Simulation summary

* AgSbSe (C2/m, No. 12), (1 0 0) slab: r²SCAN+rVV10 E_surf 0.28 J m-2
* layered perovskite Sr2RuO4 (I4/mmm, No. 139): DFT-PBEsol shear modulus G 68 GPa, elastic modulus (E) 178 GPa [measured: shear modulus 66.8 GPa (a Voigt average, at room temperature, from the elastic constants, on a single crystal)]
* LiTa2N3 (P63/mcm, No. 193): DFT-r2SCAN net magnetization 0.00 μB per atom
* CrB-type YSi, (0 1 0) slab: DFT-r2SCAN adsorption energy of the undissociated NH3 molecule with the r²SCAN meta-GGA -0.89 eV